Simulation summary

We ran GGA-PBEsol on the (001) surface of SmOF (Pnma) (6.8 Å film) and found that its maximum atom-resolved spin moment is 4.951 μB.
When Tl2ReCl6 (No. 225) is calculated with HISS (remark: not the ground state), the maximum atom-resolved spin moment is 2.179 μB.
We ran r²SCAN on ZrNbCo4 (F-43m) (remark: doubtful) and found that its maximum atom-resolved spin moment is 1.375 μB.
When K2MnGeF6 (No. 148) is calculated with HSE12, the maximum atom-resolved spin moment is 4.446 μB.
We ran GGA-PBEsol on Se substituting for I in RaBiO2I (Cmcm) (1 in 8) (remark: doubtful: two programs disagree under PBEsol) and found that its maximum atom-resolved spin moment is 0.715 μB.
When a Cl-on-O substitution (ClO) in K3MoO3F3 (No. 146) (sublattice concentration 1/12) is calculated with r²SCAN (remark: doubtful: two programs disagree under PBEsol), the maximum atom-resolved spin moment is 0.503 μB.
We ran SOGGA on RbMoPO5Cl (P4/nmm) and found that its maximum atom-resolved spin moment is 0.831 μB. Experimentally, it has an ordered moment of 0.53 μB (for Mo, 1.5 K, neutron powder diffraction).
We ran GGA-PBEsol on a Ga-on-Pb substitution (GaPb) in macedonite (PbTiO3) (x_Ga = 25%) (remark: doubtful: two programs disagree under PBEsol) and found that its maximum atom-resolved spin moment is 0.363 μB.